2H-CuGaO₂ in P6₃/mmc, hexagonal by WC (remark: doubtful) => hole effective mass (harmonic mean over directions) 3.455 m0
Ge3Si11 in R3m, -1% uniaxial strain along [0001] by GFN1-xTB (tight binding) => hole effective mass (harmonic mean over directions) 0.284 m0, elastic strain energy 0.939 meV per atom, axial stress under uniaxial loading (tensile positive) -1.341 GPa
Mg3ZnS4 in C2/m, +2.4% biaxial strain in the (010) plane, other dimensions held by DFT-r2SCAN => hole effective mass (harmonic mean over directions) 0.711 m0, elastic strain energy 11.75 meV per atom, mean in-plane normal stress in the tension-positive convention 4.417 GPa
half-Heusler TiCoAs in F4̄3m, cubic by DFT-PBE (remark: doubtful) => hole effective mass (harmonic mean over directions) 0.714 m0
ZrSSe, 2D sheet, biaxial strain ε_∥ = +2% by DFT-PBE => hole effective mass (harmonic mean over directions) 0.209 m0, elastic strain energy 8.435 meV per atom, mean in-plane stress (σ_xx + σ_yy)/2 (negative in compression) 1.601 N/m
hexagonal SnC in P6₃mc, hexagonal, biaxial ε_∥ = +3%, (0001) plane by DFT-PBEsol => hole effective mass (harmonic mean over directions) 0.160 m0, elastic strain energy 26.72 meV per atom, mean in-plane normal stress in the tension-positive convention 8.801 GPa
trigonal Mg₂ZnO₃ in P3̄m1, trigonal, under uniaxial strain of +2% in the [0001] direction by revPBE+D3(BJ) => hole effective mass (harmonic mean over directions) 1.087 m0, elastic strain energy 3.242 meV per atom, axial stress under uniaxial loading (tensile positive) 5.625 GPa
3R-MoS₂ in R3m, rhombohedral, +1.5% shear, axes [0001] and [112̄0] by PBE+D3(BJ) => hole effective mass (harmonic mean over directions) 0.685 m0, elastic strain energy 0.276 meV per atom, shear stress 0.344 GPa; vs experimental value: unstrained MoS2 (2H, P63/mmc): hole mass = 0.8 m_e (in the basal plane, 20 K, ARPES)
tetragonal KLaZr₂O₆ in I4̄2m, tetragonal by DFT-PBE => hole effective mass (harmonic mean over directions) 1.299 m0
MgO in Fm-3m, +3% uniaxial strain along [111] by DFT-PBEsol => hole effective mass (harmonic mean over directions) 0.839 m0, elastic strain energy 8.450 meV per atom, axial stress under uniaxial loading (tensile positive) 10.01 GPa
monoclinic HfSnGeSi₃N₈ in Pm, monoclinic, at a pressure of 6 GPa by LAK (remark: doubtful) => hole effective mass (harmonic mean over directions) 1.506 m0
trigonal YInAlN₃ in P3m1, trigonal, biaxially strained by -3% in the (0001) plane, cell otherwise fixed by WC => hole effective mass (harmonic mean over directions) 0.703 m0
rhombohedral GaAlO₃ in R32, rhombohedral, at the lattice parameters of InAlO₃ by revPBE (remark: doubtful) => hole effective mass (harmonic mean over directions) 1.692 m0
rutile-type CaBr2 in P42/mnm, -2% uniaxial strain along [110] by rSCAN => hole effective mass (harmonic mean over directions) 1.562 m0
BaAl2ZrO6 in P4/mmm by DFT-PBEsol (remark: doubtful) => hole effective mass (harmonic mean over directions) 0.794 m0
tetragonal LuNbO₄ in P4̄m2, tetragonal, at the lattice parameters of ScNbO₄ by DFT-PBEsol (remark: doubtful) => hole effective mass (harmonic mean over directions) 1.528 m0
tetragonal AgReO₄ in I4₁/a, tetragonal by DFT-PBEsol (remark: doubtful) => hole effective mass (harmonic mean over directions) 1.998 m0
trigonal TiO₂ in P3₁21, trigonal, under uniaxial strain of -0.5% in the [0001] direction by WC (remark: doubtful) => hole effective mass (harmonic mean over directions) 1.624 m0; vs experimental value: unstrained TiO2 (anatase, I41/amd): hole mass = 0.8 m_e (298 K)
monoclinic GeSi₁₁ in Cm, monoclinic, biaxial ε_∥ = +2.4%, (001) plane by DFT-PBE (remark: doubtful: the gap is so narrow that the bands may be inverted) => hole effective mass (harmonic mean over directions) 0.194 m0
monoclinic BAl₃N₄ in Cm, monoclinic by SCAN => hole effective mass (harmonic mean over directions) 0.812 m0
tetragonal SrCaTi₂O₆ in I4̄2m, tetragonal, biaxial ε_∥ = -3%, (001) plane by optB88-vdW => hole effective mass (harmonic mean over directions) 0.979 m0, elastic strain energy 21.69 meV per atom, mean in-plane normal stress in the tension-positive convention -10.03 GPa
orthorhombic Ta₃N₅ in Cmcm, orthorhombic, biaxial ε_∥ = -2%, (001) plane by DFT-PBEsol => hole effective mass (harmonic mean over directions) 0.501 m0, elastic strain energy 16.96 meV per atom, mean in-plane normal stress in the tension-positive convention -10.68 GPa
orthorhombic Al₃B₅N₈ in Amm2, orthorhombic, at a pressure of 4 GPa by rev-vdW-DF2 (remark: doubtful) => hole effective mass (harmonic mean over directions) 1.099 m0
tetragonal SrPbSn₂O₆ in P4/mmm, tetragonal by DFT-PBE (remark: doubtful) => hole effective mass (harmonic mean over directions) 1.374 m0